When a (010)-oriented intermetallic Nb₅Co surface (Cmmm, orthorhombic) is calculated with r²SCAN (remark: on the NbCo side of (010), O nearest to Nb, H to Co), the kinetic barrier to dissociation of surface-bound H₂O with the r2SCAN meta-GGA is 0.20 eV. When LiCuSb (F-43m) is calculated with r²SCAN, the calculated density is 5.88 g/cm³, the ΔE vs. competing phases is 0 meV/atom, the cohesion energy is 3.02 eV per atom and the N(EF) is 0.37 per eV per atom. When GdIr2B2 (Fddd) is calculated with r²SCAN, the mean atomic volume is 14.7 Å³/atom. Experiment gives GdIr2B2 (Fddd) a volume of 14.56 Å³/atom (diffraction). We ran r2SCAN+rVV10 on Zn₂GaPN₄ (I4̄, tetragonal) and found that its calculated density is 5.67 g/cm³, its ΔE vs. competing phases is 11 meV/atom and its cohesion energy is 4.29 eV per atom. We ran r²SCAN on CuGe₁₅Te₈Se₈ (P1, triclinic) and found that its mean atomic volume is 26.1 Å³/atom. When GdNb₂O₆ (gadolinium niobium oxide) (P1̄, triclinic) is calculated with r2SCAN+rVV10, the enthalpy of formation is -3.15 eV per atom. We ran r²SCAN on Zr₃IrN (zirconium iridium nitride) (Cmcm, orthorhombic) and found that its theoretical bandgap energy is 0.00 eV. We ran HSE on AgAlO₂ (silver aluminum oxide) (P6₃/mmc, hexagonal) and found that its n-type Fermi surface complexity factor Nv*K* from HSE06 is 1.3, its effective mass m* of electrons along the axis of smallest mass from the HSE06 hybrid functional is 0.27 m_0, its HSE06 conduction-band effective mass in the heavy-mass direction is 1.06 m_0, its minimum vertical separation between the two lowest conduction bands near the CBM (HSE06) is 1.53 eV, its assured Nv*K* for electrons (HSE06) is 1.3 and its assured DOS mass md* for electrons from HSE06 is 0.65 m_0. When Ca₂Pd₂Si (calcium palladium silicide) (Fdd2, orthorhombic) is calculated with LDA, the mean atomic volume is 19.8 Å³/atom. When a (101)-oriented Fe₈TaO₄(PO₄)₇ surface (P1, triclinic) is calculated with r2SCAN+U (remark: perhaps lowered by a distortion), the surface formation energy is 0.58 J m-2. When a (032̄)-oriented PtGe₁₅Te₈Se₈ surface (P1, triclinic) is calculated with r²SCAN (remark: perhaps lowered by a distortion), the surface formation energy is 0.20 J m-2. When the point defect V_Pd⁰ in intermetallic Pd₃Ga (I4/mmm, tetragonal) is calculated with r2SCAN with the RPA's correction, the RPA-corrected palladium vacancy formation energy is 0.67 eV. We ran r2SCAN+rVV10 on the (010) surface plane of CaBiO₃ (calcium bismuth oxide) (P2₁/c, monoclinic) and found that its surface formation energy is 0.96 J m-2. We ran r²SCAN on Mg₁₅Hf₄₈MnN₁₆ (magnesium hafnium manganese nitride) (Fmm2, orthorhombic) (remark: the magnetic order is undecided) and found that its largest local moment is 3.74 μB, its net magnetization is 0.00 T, its magnitude of the spin polarization at the Fermi level is 0.00 % and its min(E_non-FM) − EFM is -2 meV per magnetic atom. When the point defect Iᵢ in intermetallic LaNi₂ZnAl₄ (Immm, orthorhombic) is calculated with r²SCAN (remark: with one Al atom pushed out of its site), the ΔV_rel(I_i) is 38.6 Å³. When a neutral Cu vacancy in Sc3Cu2Ag (P4/mmm) (Cu-rich) is calculated with r2SCAN+rVV10, the formation energy E_f is 1.21 eV. When MgAs₂ (magnesium arsenide) (I4₁22, tetragonal) is calculated with HSE, the theoretical bandgap energy is 1.50 eV. When the (111̄) surface plane of Ni₇MnTa₁₆O₄₈ (nickel manganese tantalum oxide) (C2/m, monoclinic) is calculated with r2SCAN+U, the surface formation energy is 1.47 J m-2. When Sc2Zr2Co2In5 (P2/m) is calculated with r²SCAN, the calculated density is 7.16 g/cm³, the ΔE vs. competing phases is 0 meV/atom, the cohesion energy is 4.14 eV per atom and the N(EF) is 0.53 per eV per atom. When intermetallic NiCuAl (Cmcm, orthorhombic) is calculated with r²SCAN, the enthalpy of formation is -0.41 eV per atom. When intermetallic TaRu₃ (P6̄m2, hexagonal) is calculated with r²SCAN, the enthalpy of formation is 0.04 eV per atom. When the (010) surface of Ba4AlSi3 (Pmm2) is calculated with r²SCAN (remark: on the BaSi side of (010), with the saddle 0.13 eV below the gas), the r²SCAN barrier height Eb for dissociative chemisorption of gaseous NH₃ is 0.00 eV. We ran r2SCAN+rVV10 on tetragonal Cd₃P₂ and found that its K0 is 63 GPa. In experiments on it, the bulk modulus is 64.7 GPa (powder, 295 K, synchrotron X-ray diffraction in a diamond-anvil cell). We ran GGA-PBEsol on a (101̄2)-oriented Hf₃C₂N surface (P3̄m1, trigonal) and found that its surface formation energy is 1.85 J m-2. We ran r²SCAN on the point defect V_Fe⁰ in intermetallic ErFeIr (Imma, orthorhombic) (remark: 4f moments left out) and found that its M_tot(with vacancy) − M_tot(pristine) is -2.64 μB. We ran HSE06+D3 on CdSb₄Te₇ (P3̄m1, trigonal) and found that its theoretical bandgap energy is 0.18 eV. When CaAsP2 (P-1) is calculated with HSE, the theoretical bandgap energy is 0.00 eV. When chalcopyrite AgGaSe2 (I-42d) (start: HSE06) is calculated with G0W0 from HSE06, the smallest direct quasiparticle gap from G0W0 on top of HSE06 is 1.84 eV and the G0W0 offset of the lowest direct gap above the band gap (HSE06 starting point) is 0.00 eV. Experiment gives it a band gap of 1.8 eV (powder, optical band gap). When MgTe (magnesium telluride) (F4̄3m, cubic) is calculated with r²SCAN, the modulus of rigidity is 14 GPa and the Young's modulus E is 36 GPa. When the (010) surface plane of Sr₃Ga₂As₄ (strontium gallium arsenide) (C2/c, monoclinic) is calculated with r²SCAN, the surface formation energy is 0.53 J m-2. When the (111) surface plane of Mg₇Sc₁₆VO₃₂ (magnesium scandium vanadium oxide) (P4̄3m, cubic) is calculated with r²SCAN (remark: may be polar), the surface formation energy is 1.59 J m-2. We ran GGA-PBEsol on Sc2CoSi2 (C2/m) and found that its enthalpy of formation is -0.91 eV per atom.